1. Nd2Zr2O7 in Fd-3m: r2SCAN meta-GGA bulk elastic modulus 176 GPa [experimental value: bulk modulus 145 GPa (powder, high-pressure X-ray diffraction)]
2. SrBa₄O₄ in I4mm, No. 107: r2SCAN meta-GGA bulk elastic modulus 40 GPa
3. Al₂La₃I₄ in P3m1, No. 156: r2SCAN meta-GGA bulk elastic modulus 17 GPa
4. CsGe in C2/c, No. 15: r²SCAN+rVV10 bulk elastic modulus 15 GPa
5. Ga₂MgSi₂As₄ in C2/m, No. 12: r²SCAN+rVV10 bulk elastic modulus 55 GPa
6. NbSI₃ in C2, No. 5: r²SCAN+rVV10 bulk elastic modulus 14 GPa
7. Mo₉Si₇ in I4̄2m, No. 121: r2SCAN meta-GGA bulk elastic modulus 242 GPa
8. CrPdAgO₄ in P4₁22, No. 91: r²SCAN+U bulk elastic modulus 165 GPa